[HSE06 hybrid DFT] rhombohedral calcium vanadium oxide (CaVO2) (space group R-3m): calculated band-gap energy = 3.3 eV
[RPBE] rhombohedral Fe-Ga compound Fe6Ga (space group R-3m), (0001) surface plane: E_ads(O) from RPBE = -0.28 eV, E_ads(C) from RPBE = 1.53 eV, DFT-RPBE ΔΔE_ads(C − O) = 1.809 eV
[r2SCAN meta-GGA] tetragonal Ni5SiB (space group P4/mmm), (1 0 1) surface plane: surface energy σ = 2.5 J m-2
[r²SCANh] trigonal barium manganese tantalum oxide (Ba7MnTa16O48) (space group P-31m) (remark: the magnetic order is undecided): max. atomic moment = 4.59 Bohr magnetons, spontaneous magnetization = 0.05 T
[r2SCAN meta-GGA] tetragonal La-Au-In compound LaAu4In2 (space group I4/mmm), (1 0 3) surface plane: surface energy σ = 0.8 J m-2
[r²SCAN+rVV10] MgAl2O4 spinel: volume per atom = 9 A^3/atom [experiment: volume = 9.42 Å³/atom (diffraction)]
[r2SCAN meta-GGA] cubic chromium silicide (CrSi) (space group P213), (2 0 1) surface plane, NSP calculation: electron work function = 4.7 eV [experiment: CrSi (P213): work function = 3.47 eV (298 K)]
[r2SCAN meta-GGA] RbGe3As3 (space group Pnma): calculated density = 4.52 g/cm3, signed distance to the hull of all other phases (positive above) = -9 meV per atom, cohesive energy of the solid = 3.26 eV atom⁻¹
[r²SCAN+rVV10] rhombohedral titanium oxide (Ti8O13) (space group R-3), (21-34) surface plane: surface energy σ = 1.1 J m-2
[r2SCAN meta-GGA] monoclinic CuBSeS (space group Cc): net magnetization = 0.0 μB per atom
[the study of a defect in HSE06 (with r²SCAN's lattice and size correction)] monoclinic ZrO2 (space group P21/c), V on Zr's site: HSE06 donor charge transition level below the conduction band minimum = 3.52 eV, acceptor transition level of the defect above the valence band maximum (HSE06) = 2.38 eV, distance of the deepest charge transition level from the closer band edge, calculated with HSE06 = 2.38 eV
[r2SCAN meta-GGA] Ag2AlBS4 (space group I-4), (101) surface: surface energy σ = 0.4 J m-2
[r2SCAN meta-GGA] AcMgIn2 (space group Pnma): formation enthalpy = -0.5 eV atom⁻¹
[r²SCAN+rVV10] Sc10Tl3Sb3 (space group P-62m) (remark: the magnetic order is undecided): max. atomic moment = 0.16 Bohr magnetons, spontaneous magnetization = 0.04 T, unsigned degree of spin polarisation at EF = 9 %, energy by which FM order is favored over the best competing order = 3 meV per magnetic atom
[r²SCAN, against HSE06's band edges] Ga3AlO6 (space group P-1), interstitial As: defect donor level below the conduction band edge = 1.28 eV, acceptor charge transition level referenced to the VBM = 3.95 eV, ionisation energy of the defect's deepest level with respect to the closer band edge = 2.02 eV
[r2SCAN meta-GGA] tetragonal Mn-Co-Sn compound Mn3Co4Sn (space group I4/mmm): net magnetization = 1.6 μB per atom
[r2SCAN meta-GGA] MgTi2N3 (space group Pnma): rigidity modulus = 197 GPa, E-modulus = 463 GPa
[RPBE] AuInTe2 (space group I-42d), (101) surface, slab: large (remark: relaxed again to a volume 9% larger than its try's): COOH adsorption energy using the revised PBE functional of Hammer, Hansen and Nørskov = 0.50 eV, HCOO adsorption energy using the revised PBE functional of Hammer, Hansen and Nørskov = -0.31 eV, ΔE_COOH* − ΔE_HCOO* calculated with RPBE = 0.808 eV
[r2SCAN meta-GGA] tetragonal lithium nickel niobium oxide (LiNiNbO4) (space group P4322), (0 0 1) surface plane: surface energy σ = 1.0 J m-2
[r²SCAN+rVV10] monoclinic NdSeCl (space group P21/c) (remark: 4f moments left out): net magnetization = 0.0 μB per atom
[r²SCAN+rVV10] tetragonal cadmium zinc iridium telluride (Cd11Zn4IrTe16) (space group I-42m): calculated band-gap energy = 0.5 eV
[r²SCAN+rVV10] tetragonal In2GeTe4 (space group I-4): volume per atom = 36 A^3/atom
[r2SCAN meta-GGA] tetragonal K-Au-Cd compound KAuCd3 (space group I4mm): calculated density = 7.12 g/cm3, signed distance to the hull of all other phases (positive above) = 34 meV per atom, cohesive energy of the solid = 1.69 eV atom⁻¹, Fermi-level density of states = 0.31 per eV per atom
[r²SCAN+rVV10] Y2GaS (space group I41/amd): net magnetization = 0.0 μB per atom
[the study of doping limits (r²SCAN+rVV10, against HSE06's band edges)] tetragonal magnesium cadmium tin arsenide (MgCdSn2As4) (space group I-4): n-type Fermi-level limit below EC = -0.45 eV, p-type doping limit relative to the valence band maximum = 0.24 eV, larger of the n-type and p-type doping limits = 0.24 eV
[the study of a defect (r²SCAN, against HSE06's band edges)] Al2GeTe (space group I-42d), Co on Al's site: E_f(defect) at EF = (EV + EC)/2 for the most favorable chemical potentials = 2.98 eV
[r2SCAN meta-GGA] cubic GeSi26C27 (space group F-43m), (1 1 1) surface plane (remark: may be polar): surface energy σ = 4.0 J m-2
[r2SCAN meta-GGA] Sr2CrMoO6 (space group I4/m): rigidity modulus = 94 GPa, E-modulus = 240 GPa
[r2SCAN meta-GGA] Ta2NbSe2S4 (space group Cm): net magnetization = 0.0 μB per atom
[r2SCAN meta-GGA] Ca8NiPt7F48 (space group R-3), (0001) surface, no spin (remark: may be polar): surface energy σ = 0.8 J m-2
[r²SCAN+rVV10, without spin-orbit coupling, over all directions] tetragonal Tl3TaSe2S2 (space group P-421m): electron effective mass = 0.93 m_0
[HSEsol] monoclinic ScAl31Sb16P16 (space group C2): formation enthalpy = -0.5 eV atom⁻¹